Crystal  Space group  System  expt.  Functional  Remark  Computed lowest direct bandgap [eV]
defect chalcopyrite Ga2HgSe4  I-4  -  smallest direct gap 1.95 eV (thiogallate, 300 K, optical)  DFT (LDA)  -  0.879
PbZnO2  P4mm  at 3 gigapascals  -  PBE0@PBE  -  3.434
TiSiN2O  Cc  at 8 GPa  -  DFT (r2SCAN)  -  3.248
zincblende MgTe  -  -  band gap 3.5 eV (quoted in the Experimental column of Table 1)  GW (G0W0 from PBE)  -  3.578
Zr2SrBaO6  P4/mmm  -2.4% (110) biaxial strain  -  DFT (PBE)  -  3.358
Al3Ga4As7  R3m  43% unlike-species pairs, R3m ordering  -  LAK  -  1.722
WMoS4  P-3m1  +1% biaxial strain in the (0001) plane  unstrained Mo0.5W0.5S2 (alloy, 2H, P63/mmc): smallest direct gap 1.94 eV (80 K, reflectance spectroscopy)  GFN1-xTB (tight binding)  doubtful: it relaxed to a cell whose proportions differ from the given one's by over 8%  0.877
SiGe  Ama2  +1.6% [100] uniaxial strain  -  GW (G0W0 from PBEsol)  -  0.777
Ta2O5  Pmm2  -  Ta2O5 (Amm2): band gap 4.0 eV (powder, diffuse reflectance)  PBE0@PBE  -  5.074
Sn2CdGeO4  Cm  at 4.5 gigapascals  -  HSE06@PBE  -  1.442
SnSi5C6  P3m1  -1% [1-100] uniaxial strain  -  DFT (PBEsol)  -  2.244
SnGeSe2  -  sheet  -  DFT (PBEsol)  doubtful: the k-points may have missed a band edge, or a crossing of bands  1.011